DFT results

Task: estimate the DFT (r2SCAN) result for Rb2K3AgO2Te in Pmm2.
Answer: lowest optical phonon at the zone centre (negative if imaginary) 52.50 cm⁻¹, mean electronic relative permittivity 3.214 and long-wavelength refractive index (mean over directions) 1.793

Task: estimate the DFT (r2SCAN) result for PdPbF6 in R-3 (-1% biaxial strain in the (0001) plane).
Answer: lowest optical phonon at the zone centre (negative if imaginary) 86.13 cm⁻¹, mean electronic relative permittivity 3.529 and long-wavelength refractive index (mean over directions) 1.879

Q: What does DFT (PBEsol) give for Sc2TiCu3 in Cmmm (lattice parameters set to Sc2TiPd3 values)?
A: The density of states within about 0.2 eV of the Fermi level is 1.119 states/eV per atom, the spin polarisation near the Fermi level is 22.99 % and the largest spin moment on one atom is 0.434 μB.

Task: estimate the rev-vdW-DF2 result for CrO in P42/mmc (remark: not the ground state).
Answer: volume 11.5 Å³ per atom

Q: What does MS-B86bl give for FeAsO4 in I41md (remark: doubtful)?
A: The volume is 10.0 Å³ per atom.
In the lab, FeAsO4 (P21/c) shows a volume of 12.36 Å³/atom (diffraction).

Task: estimate the HSE06+BSE result for Li4SSe in P4/mmm.
Answer: refractive index at 589 nm with excitons 2.261

Q: What does PET-MAD-S 1.6 (machine-learned potential) give for Sn3HgSeTe3 in Amm2?
A: The lowest optical phonon at the zone centre (negative if imaginary) is 30.19 cm⁻¹.

Q: What does optB88-vdW give for Hg3ZnSe4 in I-42m?
A: The calculated band gap is 0.00 eV.